crystal; symmetry; theory; result; experimental value
Mg₃Mn₂O₈; Cmce, no. 64; r2SCAN+U; "largest on-site spin moment (sphere-integrated) 1.54 μB; min E(other magnetic orders) − min E(altermagnetic orders) -6.1 meV per magnetic atom"; -
Ti₈NiSb₂; C2/m, no. 12; r2SCAN; largest on-site spin moment (sphere-integrated) 0.68 μB; -
β1-K₂UF₆; -; r2SCAN+U; largest on-site spin moment (sphere-integrated) 1.70 μB; -
CrGeAsO; Pmc21; r2SCAN; "largest on-site spin moment (sphere-integrated) 3.47 μB; min E(other magnetic orders) − min E(altermagnetic orders) -17 meV per magnetic atom"; -
CoMn2SiO4; Cm; r2SCAN+U; largest on-site spin moment (sphere-integrated) 4.03 μB; -
CeCoF6; R-3m; r2SCAN+U; largest on-site spin moment (sphere-integrated) 2.64 μB; -
YScCmSbO₇; Imma, no. 74; r2SCAN; "largest on-site spin moment (sphere-integrated) 6.40 μB; average spin splitting in the highest 1 eV of occupied states 0.026 eV; avg. spin splitting (CBM to CBM + 1 eV) 0.032 eV; min E(other magnetic orders) − min E(altermagnetic orders) -0.1 meV per magnetic atom"; -
Ac₂MnSnS₆; P2₁/c, no. 14; r2SCAN; "largest on-site spin moment (sphere-integrated) 4.21 μB; average spin splitting in the highest 1 eV of occupied states 0.023 eV; avg. spin splitting (CBM to CBM + 1 eV) 0.027 eV; min E(other magnetic orders) − min E(altermagnetic orders) 8.2 meV per magnetic atom"; -
Mg₂TaVO₆; P2₁/m, no. 11; r2SCAN+U; "largest on-site spin moment (sphere-integrated) 1.52 μB; min E(other magnetic orders) − min E(altermagnetic orders) -1.5 meV per magnetic atom"; -
beta-CsCoO₂; -; r2SCAN+U; "largest on-site spin moment (sphere-integrated) 2.70 μB; average spin splitting in the highest 1 eV of occupied states 0.006 eV; avg. spin splitting (CBM to CBM + 1 eV) 0.002 eV; min E(other magnetic orders) − min E(altermagnetic orders) 0.1 meV per magnetic atom"; ordered moment = 2.628 μB (for Co, 300 K, neutron powder diffraction)
Na5RhO4; C2/m; r2SCAN; largest on-site spin moment (sphere-integrated) 1.12 μB; -
SrMnO₂I; Cmcm, no. 63; r2SCAN+U; largest on-site spin moment (sphere-integrated) 3.24 μB; -
LiCe₂Br₈; C2/m, no. 12; r2SCAN+rVV10; largest on-site spin moment (sphere-integrated) 0.56 μB; -
GdAg₂In; Fm3̄m, no. 225; r2SCAN; largest on-site spin moment (sphere-integrated) 7.13 μB; -
MnRhPdSn; I4̄m2, no. 119; r2SCAN; largest on-site spin moment (sphere-integrated) 4.12 μB; -
HfTi₄Ta; C2/m, no. 12; r2SCAN; largest on-site spin moment (sphere-integrated) 0.95 μB; -
NiZrBr₆; P3̄1m, no. 162; r2SCAN+U+rVV10; largest on-site spin moment (sphere-integrated) 1.61 μB; -
Hf₂Mn₃Ru; P6₃/mmc, no. 194; r2SCAN; "largest on-site spin moment (sphere-integrated) 2.92 μB; min E(other magnetic orders) − min E(altermagnetic orders) -27 meV per magnetic atom"; -
Y₆Fe₂Ge; Immm, no. 71; r2SCAN; largest on-site spin moment (sphere-integrated) 2.41 μB; -
kröhnkite-type Na₂Mn(SO₄)₂·2H₂O; -; r2SCAN+U; "largest on-site spin moment (sphere-integrated) 4.27 μB; min E(other magnetic orders) − min E(altermagnetic orders) -1.8 meV per magnetic atom"; -
BaYb₂Si₃O₁₀; P2₁/m, no. 11; r2SCAN; "largest on-site spin moment (sphere-integrated) 0.94 μB; min E(other magnetic orders) − min E(altermagnetic orders) -1.4 meV per magnetic atom"; -
YCoSi; I4/mmm, no. 139; r2SCAN; "largest on-site spin moment (sphere-integrated) 0.90 μB; min E(other magnetic orders) − min E(altermagnetic orders) -117 meV per magnetic atom"; -
inverse spinel NiCo₂O₄; Imma, no. 74; r2SCAN+U; largest on-site spin moment (sphere-integrated) 1.63 μB; -
La₂CoSnO₆; C2/m, no. 12; r2SCAN+U; largest on-site spin moment (sphere-integrated) 2.60 μB; -